First-principles data

With r²SCAN, we obtain for a 2D sheet of W2Mo2S7Se (Pm) (1 layer) (remark: doubtful) an ionisation energy of 5.79 eV.
Calculations on the (10-11) surface plane of BaGe3 (P6_3/mmc) (11.5 Å film) with r2SCAN+D3(BJ) yield an electronic DOS in a window of about ±0.2 eV centered on the Fermi energy of 0.228 states/eV per atom.
Calculations on the (1 1 0) surface plane of cubic BAs (6.7 Å film) with PBEsol yield an ionisation energy of 5.26 eV.
Calculations on a Ti-on-Al substitution (Ti_Al) (site 2 of 2) in Al2Ga3As5 (Cm) (1 in 6) with HSE03 yield a calculated gap between the highest occupied and lowest unoccupied levels of 1.031 eV, a total spin moment per cell of 1 μ_B and a largest atomic spin magnetic moment of 0.876 μ_B.
With PBE, we obtain for the (1 1 0) surface plane of Fe4Co (I4/m) (13.5 Å film) a vacuum work function of 4.04 eV.
Calculations on the (11-20) surface plane of Pb2SSe (R-3m) (8.5 Å film) with PBEsol yield a mean nearest-neighbour distance of 2.756 Å, a z_max − z_min of the slab's atomic positions of 6.313 Å and a minimum interatomic distance of 2.721 Å.
Calculations on a F-on-O substitution (F_O) (next to 2 Ru and 1 W) in WRuO4 (P-42_1m) (1 in 16) with PBEsol yield an electronic DOS in a window of about ±0.4 eV centered on the Fermi energy of 0.326 states/eV per atom.
With revPBE, we obtain for a neutral N vacancy (V_N) in Ca2ZnN2 (I4/mmm) (25-atom cell, from the pure elements) (remark: doubtful: it includes the strain energy of another functional's geometry) a defect formation enthalpy ΔHf of 1.14 eV.
Calculations on a Sn-on-Al substitution (Sn_Al) (site 5 of 5) in WMoAl10 (P312) (1 in 30) with PBEsol yield an electronic DOS in a window of about ±0.4 eV centered on the Fermi energy of 0.209 states/eV per atom.
Calculations on the (0 0 1) surface plane of Cd2P3I (C2/c) (3.7 Å film) with r²SCAN yield a calculated Eg of 1.50 eV. Experimentally, bulk Cd2P3I (C2/c) has a band gap of 1.74 eV (powder).
Calculations on the (1 1 0) surface plane of Li2ClF (P4/mmm) (11.8 Å film) with PBEsol yield an ionisation energy of 7.42 eV.
With BLYP, we obtain for the (0001) surface of TaGe2 (P6222) (11.2 Å film) (remark: doubtful: it includes the strain energy of another functional's geometry) a γ_surf of 0.97 J/m².
Calculations on Si2Te3S (C2) with PBE yield an electron effective mass of 0.72 mₑ.
Calculations on PdTe2 (P-3m1) with PBEsol (remark: doubtful) yield a formation enthalpy of -0.37 eV/atom. When it is measured, the formation enthalpy is -75.75 kJ/mol (298.15 K, solution calorimetry).
Calculations on the (11-20) surface of CaHCl (P63/mmc) (5.8 Å film) with PBE yield a z_max − z_min of the slab's atomic positions of 4.100 Å and a minimum interatomic distance of 2.105 Å.
Calculations on the (0001) surface of Fe3Sn (P63/mmc) (4.3 Å film) with PBEsol yield a magnetization M of 1.81 μ_B/atom.
With PBE+D3(BJ), we obtain for a 2D sheet of InSb (P4/nmm) (1 layer) a calculated Eg of 0.00 eV. Measurements on bulk InSb (sphalerite, F-43m) find a band gap of 0.17 eV (300 K, direct).
Calculations on the (0 1 0) surface plane of TiMo (Cmmm) (4.6 Å film) with LDA yield a mean nearest-neighbour distance of 2.600 Å, a z_max − z_min of the slab's atomic positions of 2.195 Å and a minimum interatomic distance of 2.588 Å.
With PBEsol, we obtain for the (11-20) surface plane of MnFe3 (R-3m) (3.6 Å film) (remark: doubtful) a γ_surf of 3.55 J/m².
Calculations on RhNiPb4 (I422) with PBE yield a calculated Eg of 0.00 eV.
With PBE, we obtain for SnPb5Ge6Si8 (Pm) a formation enthalpy of 0.29 eV/atom.
With r2SCAN+rVV10, we obtain for the (0001) surface plane of hexagonal TaSi2 (6.6 Å film) an electronic DOS in a window of about ±0.2 eV centered on the Fermi energy of 0.763 states/eV per atom.
With MACE-MPA-0 (machine-learned potential), we obtain for a neutral Al vacancy in LiAlO2 (P41212) (32-atom cell, from the pure elements) a defect formation enthalpy ΔHf of 12.96 eV.
With PBEsol, we obtain for the (0 1 0) surface plane of MgZnO2 (Pmc2_1) (16.8 Å film) a mean nearest-neighbour distance of 1.945 Å, a z_max − z_min of the slab's atomic positions of 14.94 Å and a minimum interatomic distance of 1.891 Å.